Crystal; Space group; Case; lab value; Theory; Remark; Result
monoclinic Sc8P3I3; C2/m; -; -; PBE; -; "lattice constant a 25.65 Å; lattice constant b 3.747 Å; lattice constant c 7.073 Å; density 4.155 g/cm³; mean distance to the nearest neighbour 2.696 Å; β of the conventional cell 101.6 °"
rhombohedral rubidium bismuth selenide RbBiSe2; R-3m; -; -; PBE; -; "density 5.673 g/cm³; mean distance to the nearest neighbour 3.118 Å; lattice constant a 4.357 Å; lattice constant c 24.16 Å; mean distance from the Se site to its 3 nearest neighbours 3.001 Å"
SnPb2CGe2; P3m1; -; -; PW91; -; density of states within about 0.2 eV of the Fermi level 0.232 states/eV per atom
monoclinic Ti4CN3; C2/m; -; -; LAK; -; density of states within about 0.2 eV of the Fermi level 0.350 states/eV per atom
trigonal GeIn3SbSe7; P3m1; -; -; rVV10; -; volume 26.5 Å³/atom
MgCdZn6S8; P-42m; -; -; SevenNet-0 (machine-learned potential); -; lowest optical phonon at the zone centre (negative if imaginary) 67.34 cm⁻¹
GeSi7; Pm; +1.2% uniaxial strain along [001]; -; B3PW91; -; theoretical smallest direct gap 1.599 eV
trigonal indium gallium aluminum arsenide In2Ga3AlAs6; P3m1; -; -; PBE; -; volume 25.6 Å³/atom
tetragonal Fe7Co4Mn3 intermetallic; P4/mmm; -; -; PBEsol; -; net magnetic moment 2.04 μB/atom
tetragonal yttrium indium nitride YInN2; P4/nmm; uniaxial strain ε = +0.8% along [110]; -; PBE; -; mean transverse strain -0.196 %
monoclinic SnGeTe2; C2/m; R-3m ordering; -; LDA; doubtful: it includes the strain energy of another functional's geometry; energy relative to the C2 order -6.341 meV/atom
wurtzite SiGe; -; -; -; SCAN; -; formation energy 0.05 eV/atom
CoNi2Si6; Immm; -1.5% biaxial strain in the (001) plane; -; GFN1-xTB (tight binding); -; volume 14.2 Å³/atom
cubic perovskite SrFeO3; -; opposite spins on successive (001) layers; SrFeO3 (Pm-3m): saturation moment per atom 0.7 μB (in a saturating field, 4 K, pulsed-field magnetization along [111]); PBEsol; -; net magnetic moment 0.00 μB/atom
cubic TiWCo4 intermetallic; F-43m; (111)-plane biaxial strain: +2.25%; -; EAM (force field); -; "energy relative to the unstrained cell 12.64 meV/atom; mean in-plane stress, positive in tension 6.671 GPa"
monoclinic Lu2GeSiO7; Pm; -; -; SevenNet-0 (machine-learned potential); -; formation energy -2.97 eV/atom
orthorhombic W2TeO9; Cmmm; -; -; r2SCAN; doubtful: it includes the strain energy of another functional's geometry; formation energy -1.83 eV/atom
Ti3Se4Te2; P-3m1; -; -; rev-vdW-DF2; -; "density 5.630 g/cm³; mean distance to the nearest neighbour 2.600 Å; lattice constant a 3.581 Å; lattice constant c 18.98 Å; mean distance from the Ti site to its 6 nearest neighbours 2.628 Å"
rhombohedral Sr2Hg4CdIn intermetallic; R-3m; +1.6% axial strain along [1-100] at fixed cross-section; -; vdW-DF-cx; -; theoretical band gap 0.00 eV
orthorhombic sodium silver chloride Na4AgCl5; Immm; -; -; PW91; -; mean electron effective mass 0.43 m_e
trigonal rubidium palladium carbide Rb2PdC2; P-3m1; under biaxial strain of +1.5% in the (0001) plane, other dimensions fixed; Rb2PdC2 (P-3m1): optical gap 2.77 eV (at the absorption edge's inflection point, at an unstated temperature, by diffuse reflectance, on a powder); r2SCAN; -; theoretical band gap 1.63 eV
cubic tantalum tungsten carbide Ta3WC4; Pm-3m; -; -; MACE-MPA-0 (machine-learned potential); -; "longitudinal speed of sound in a polycrystal 6.677 km/s; transverse speed of sound in a polycrystal 3.624 km/s; elastic Debye temperature 541.7 K"
WMoS2Se2; P-6m2; -3% biaxial strain in the (0001) plane; WMoS2Se2 (alloy, P63/mmc): optical gap 1.74 eV (nanostructure, UV-Vis absorbance); HSE06; -; theoretical band gap 1.17 eV
tetragonal Ru2Si3; -; -; -; PBEsol; -; formation energy -0.67 eV/atom